formula  symmetry  case  functional  remark  result  lab value
ZnMgSeTe  R3m  -  PBE0@PBE  -  calculated minimum direct band gap 3.170 eV  -
MnIrO₄  Cmmm  -  WC  not the ground state  total magnetic moment per atom 0.36 μB/atom  -
GaS (gallium monosulfide)  -  2D sheet  PET-OMAD-S (machine-learned potential)  -  average in-plane Young's modulus of the sheet 78.78 N/m  -
IrHfGe₂Si₂  C2  at 5 GPa  GGA-PBEsol  -  density of states within about 0.2 eV of the Fermi energy 0.479 states/eV per atom  -
CdHgTe2  P3m1  -2% biaxial strain in the (0001) plane  PET-OMat-S+D3(BJ) (machine-learned potential)  without LO-TO splitting  highest phonon wavenumber at q = 0 (without LO–TO splitting) 149 cm-1  -
Ge₆SiC₅  Cm  at 4 GPa  GGA-PBEsol  -  atomic volume 12.8 Å^3/atom  -
w-indium(III) nitride  -  -0.8% biaxial strain in the (0001) plane  DFT-LDA  -  strain along the (0001) plane normal 0.670 %  -
Zr₂HfSiO₈  I4̄  +4.5% shear strain between [001] and [100]  MACE-MPA-0 (machine-learned potential)  -  strain energy per atom 0.197 meV atom⁻¹; stress in shear 0.293 GPa  -
1T-chromium diselenide  -  -  rVV10  -  atomic volume 20.9 Å^3/atom  -
BiPb₂ScO₆  Amm2  -  DFT-LDA  doubtful: it includes the strain energy of another functional's geometry  enthalpy of formation -1.87 eV per atom  -
ScYCaO₄  I4mm  -  GGA-PBE  -  directional harmonic mean hole mass ⟨1/m_h*⟩⁻¹ 1.380 m₀  -
AgCuPd₂  C2/m  on the lattice of Pd2AuAg  PW91  -  DOS at the Fermi level 0.561 states/eV per atom; Fermi velocity averaged over the Fermi surface 5.339 10⁵ m/s  -
alpha-magnesium sulphate  -  -  LDA+U  -  electron band mass 0.49 m₀  -
CTiO₄  Pmn2₁  -  SevenNet-l3i5 (machine-learned potential)  -  atomic volume 13.6 Å^3/atom  -
TiSSe  -  2D sheet, on the lattice of SnSSe  GGA-PBE  -  mean nearest-neighbour distance 2.539 angstrom; distance between the outermost atomic planes 2.688 angstrom; mean distance between the titanium site and the 6 closest atoms 2.569 angstrom  -
MnBe₃  Pm3̄m  -  GGA-PBEsol  -  lowest q = 0 optical phonon frequency ν_opt (minus sign if imaginary) 478.4 cm-1  -
FeB₄ (iron tetraboride)  Pnnm  -  r²SCAN  -  atomic volume 7.1 Å^3/atom  volume = 7.28 Å³/atom (diffraction)
InGaAl4N6  Cm  -  GGA-PBEsol  -  atomic volume 11.4 Å^3/atom  -
Ta2VC3  Immm  +1.2% biaxial strain in the (001) plane  r²SCAN  -  atomic volume 10.7 Å^3/atom  -
Sn₄Ni  Ccce  -  GGA-PBE  doubtful: it includes the strain energy of another functional's geometry  enthalpy of formation -0.08 eV per atom  -
anatase hafnium dioxide  -  -  r²SCAN  -  electron band mass 0.62 m₀  -
cubic tetranickel nitride  -  +1% biaxial strain in the (110) plane, other dimensions held  GGA-PBE  -  total magnetic moment per atom 0.37 μB/atom  -
MoSSe  P3̄m1  -  MACE-MPA-0+D3(BJ) (machine-learned potential)  -  B_0 69 GPa  -
PtTiSi₄  F222  at 20 GPa  TPSS  -  density of states within about 0.2 eV of the Fermi energy 0.543 states/eV per atom  -
NbCrN₂  P6̄m2  no spin  PW91  doubtful: it includes the strain energy of another functional's geometry  energy relative to the FM-initialized state 20.00 meV per Cr atom  -
ordered Sc₀.₅In₀.₅N  Pm  +1.5% uniaxial strain along [100]  GGA-PBEsol  -  strain energy per atom 2.412 meV atom⁻¹; axial stress under uniaxial loading (tensile positive) 4.463 GPa  -
VAlAs₂Br₂  I4̄m2  +1% biaxial strain in the (001) plane  GGA-PBEsol  doubtful  atomic volume 22.3 Å^3/atom  -
MnSrOS  R3m  at 4 GPa  GGA-PBE  -  calculated electronic band gap 0.23 eV  -
Fe2PtNi9  P4/mmm  +1% biaxial strain in the (001) plane  EAM (force field)  -  strain energy per atom 1.002 meV atom⁻¹; average of the two in-plane principal stresses (tension taken as positive) 1.357 GPa  -
Al₄MnHgSe₈  F4̄3m  -  PET-OMat-S (machine-learned potential)  not the ground state  B_0 64 GPa  -
tetragonal BaTiO3  P4mm  -  r²SCAN  -  length of lattice vector a 3.973 angstrom; c-axis length 4.110 angstrom; density 5.969 g/cm³; mean nearest-neighbour distance 2.085 angstrom; maximum first-shell O–neighbour separation r_max 1.993 angstrom  a = 3.994, c = 4.038 Å (tetragonal perovskite, 298 K), density = 6.016 g/cm³ (tetragonal perovskite, ceramic, X-ray (theoretical) density from measured unit cell volume, X-ray diffraction)
PbTiBr6  P312  -  rev-vdW-DF2  without LO-TO splitting  highest phonon wavenumber at q = 0 (without LO–TO splitting) 233 cm-1  -